At the DFT-PBEsol level, YAlN2 (P3m1, #156) (+1.5% biaxial strain in the (0001) plane) shows an incompressibility of 132 GPa.
In experiments on HAlO2 (Pmn21), the bulk modulus is 162.9 GPa (single crystal, Brillouin scattering). According to DFT-PBEsol, delta-HAlO2 (Pmn2_1, #31) has an incompressibility of 179 GPa.
According to PET-OMat-S (machine-learned potential), TiTaRe2 (P4mm, #99) has an incompressibility of 242 GPa.
According to DFT-PBE, half-Heusler TiNiGe has an incompressibility of 145 GPa.
According to DFT-PBEsol, MgZnO2 (R-3m) (-1.6% uniaxial strain along [1-100]) has an incompressibility of 178 GPa.
According to DFT-PBEsol, InAl3N2As2 (P-4m2, #115) has an incompressibility of 110 GPa.
At the DFT-PBEsol level, NiCuAl3 (P3m1, #156) shows an incompressibility of 130 GPa.
At the DFT-PBEsol level, Ta2MoN3 (P-6m2, #187) shows an incompressibility of 365 GPa.
In the lab, SnO2 (P42/mnm) at ambient pressure shows a bulk modulus of 205 GPa. At the DFT-PBEsol level, tetragonal rutile tin dioxide (at 4 GPa) shows an incompressibility of 211 GPa.
According to PET-OMAD-S (machine-learned potential), ordered Cs0.75Rb0.25Br (Pm-3m, #221) has an incompressibility of 12 GPa.
At the DFT-PBEsol level, B2 ScRu shows an incompressibility of 157 GPa.
At the SevenNet-0 (machine-learned potential) level, Na2Zn (I4/mcm, #140) shows an incompressibility of 20 GPa.
At the DFT-PBEsol level, barium trisulfide (P-42_1m, #113) (-1% biaxial strain in the (110) plane) shows an incompressibility of 44 GPa.
At the PET-OMAD-S (machine-learned potential) level, BaAl4 (Fmmm, #69) shows an incompressibility of 49 GPa.
Measurements on VB2 (P6/mmm) find a bulk modulus of 262 GPa (high-pressure X-ray diffraction). According to DFT-PBE, AlB2-type vanadium diboride (at 15 GPa) has an incompressibility of 343 GPa.
According to DFT-PBEsol, antifluorite Rb2Te (Fm-3m) (-3% uniaxial strain along [001]) has an incompressibility of 13 GPa.
According to PET-OMAD-S (machine-learned potential), PdAsSe (P213) has an incompressibility of 103 GPa.
In experiments on NbN (hexagonal epsilon-NbN, P63/mmc), the bulk modulus is 373.3 GPa (ceramic, 300 K, ultrasonic interferometry). At the DFT-r2SCAN level, anti-NiAs-type niobium nitride shows an incompressibility of 334 GPa.
At the DFT-PBEsol level, Na2HgO2 (I4/mmm, #139) (-4.5% biaxial strain in the (001) plane) shows an incompressibility of 66 GPa.
At the DFT-PBEsol level, RbO2 (I4/mmm) shows an incompressibility of 25 GPa.
At the DFT-PBEsol level, GaAl2P2As (I-4m2, #119) shows an incompressibility of 81 GPa.
According to DFT-PBEsol, ordered AlP0.5Sb0.5 (P-4m2, #115) (-2% uniaxial strain along [100]) has an incompressibility of 70 GPa.
According to DFT-PBEsol, chalcopyrite lithium aluminum telluride has an incompressibility of 30 GPa.
When Nb (Im-3m) is measured, the bulk modulus is 170.3 GPa (bcc, polycrystal, 298 K). According to DFT (LDA), niobium (Im-3m, #229) has an incompressibility of 192 GPa.
Measurements on MgSiO3 (ilmenite, R-3) at ambient pressure find a bulk modulus of 212 GPa (300 K). At the DFT-PBEsol level, akimotoite (MgSiO3) (R-3) (at 6 GPa) shows an incompressibility of 229 GPa.
According to DFT-r2SCAN, SrSn2Si2 (P-3m1, #164) has an incompressibility of 44 GPa.
According to PET-OMAD-S (machine-learned potential), TiSi3C4 (P3m1, #156) has an incompressibility of 195 GPa.
According to PET-OMAD-S (machine-learned potential), PtAu (P4/mmm, #123) has an incompressibility of 218 GPa.
At the DFT-PBEsol level, Mo3Ag (Pm-3m, #221) shows an incompressibility of 244 GPa.
At the DFT-PBEsol level, L21 TaNi2Ga shows an incompressibility of 214 GPa.
According to DFT (LDA), ScYAlN3 (P3m1, #156) has an incompressibility of 217 GPa.
Measurements on ScN (Fm-3m) find a bulk modulus of 221 GPa (powder, synchrotron XRD in a diamond anvil cell to 53.9 GPa). At the DFT-PBE level, rock-salt ScN (Fm-3m) shows an incompressibility of 203 GPa.